According to HSE06, $\mathrm{Si_{Sb}}$ in Cd$_{2}$La$_{2}$PSbO$_{2}$ (P4mm) (1/4 substitution) has a calculated width of the largest electronic gap close to E$_{F}$ of 1.253 eV and a calculated energy of the lowest unoccupied state relative to the highest occupied state of 0.000 eV.
According to PBEsol, $\mathrm{S_{O}}$ in delafossite InCuO$_{2}$ (R$\bar{3}$m) (x_S = 12.5%) has a calculated width of the largest electronic gap close to E$_{F}$ of 0.460 eV and a calculated energy of the lowest unoccupied state relative to the highest occupied state of 0.460 eV.
At the PBEsol level, $\mathrm{Pb_{Na}}$ in NaBS$_{2}$ (R$\bar{3}$c) (x_Pb = 16.7%) shows a calculated width of the largest electronic gap close to E$_{F}$ of 2.173 eV and a calculated energy of the lowest unoccupied state relative to the highest occupied state of 0.000 eV.
According to HSE06+D3(BJ), $\mathrm{S_{i}}^{×}$ in Sn$_{3}$TiS$_{6}$Se$_{2}$ (P$\bar{3}$m1) (36-atom supercell) has a calculated width of the largest electronic gap close to E$_{F}$ of 0.792 eV and a calculated energy of the lowest unoccupied state relative to the highest occupied state of 0.792 eV.
At the RS-DDH level, Na substituting for Ca in CaGa2O4 (Fd-3m) (1 in 4) shows a calculated width of the largest electronic gap close to E$_{F}$ of 3.661 eV, a calculated energy of the lowest unoccupied state relative to the highest occupied state of 0.000 eV, a total spin magnetic moment of the cell of 1 μ_B and a maximum site-projected spin moment of 0.249 μ_B.
According to r²SCAN, a neutral Ca vacancy (site 1 of 2) in Ca2GeS4 (P21) (28-atom cell) has a calculated width of the largest electronic gap close to E$_{F}$ of 2.529 eV and a calculated energy of the lowest unoccupied state relative to the highest occupied state of 2.529 eV.
At the GW (G0W0 from r²SCAN) level, RbCrC2O6 (R-3) shows a calculated width of the largest electronic gap close to E$_{F}$ of 5.153 eV and a calculated energy of the lowest unoccupied state relative to the highest occupied state of 5.153 eV.
At the M06-SX level, ordered Mg$_{0.25}$Zn$_{0.75}$O (P2$_{1}$/m) shows a calculated width of the largest electronic gap close to E$_{F}$ of 3.799 eV and a calculated energy of the lowest unoccupied state relative to the highest occupied state of 3.799 eV. As measured, Mg0.25Zn0.75O (alloy, P63mc) has a band gap of 3.83 eV (film, optical absorption).